Computed values

compound  space group  functional  volume at 300 K with vibrations by r2SCAN [Å³ per atom]  experiment
Ti₃GeN₂  P6₃/mmc  r2SCAN, at 300 K with vibrations  11.74  -
Bi₆WO₁₂  R3̄  r2SCAN+rVV10, at 300 K with vibrations  15.31  -
Th3P4-type La₃Se₄  -  r2SCAN+rVV10, at 300 K with vibrations  26.92  volume = 26.45 Å³/atom (diffraction)
ScV₆Ge₆  P6/mmm  r2SCAN, at 300 K with vibrations  15.15  -
Nb₃Si₂  P4/mbm  r2SCAN, at 300 K with vibrations  15.99  -
BaCaO₂  R3̄m  r2SCAN, at 300 K with vibrations  17.58  -
Ti4CN3  R-3m  r2SCAN, at 300 K with vibrations  9.74  -
Ta₂Ge  Pnma  r2SCAN, at 300 K with vibrations  16.97  -
Zr₆NiSb₂  P6̄2m  r2SCAN, at 300 K with vibrations  21.54  -
SrNb8O14  Pbam  r2SCAN, at 300 K with vibrations  12.42  volume = 12.34 Å³/atom (diffraction)
TiV₂C₂  Immm  r2SCAN, at 300 K with vibrations  11.15  -
Ti₂GaN MAX phase  -  r2SCAN, at 300 K with vibrations  13.03  -